Computed values

r²SCAN gives antifluorite Li2Se a mean atomic volume of 17.9 Å^3/atom. Measurements on Li2Se (Fm-3m) find a volume of 18.05 Å³/atom (diffraction).
r²SCAN gives CsTlO2 (R-3m, rhombohedral) a phonon cut-off frequency ν_max of 418 cm-1, a mean phonon frequency of 196 cm-1, a Debye characteristic temperature from the first moment of the phonon spectrum of 375 K, a largest gap in the vibrational density of states (VDOS) of 13 cm-1, a zero-point energy correction of 36.4 meV per atom and an isochoric specific heat capacity (298 K) of 0.245 J g⁻¹ K⁻¹.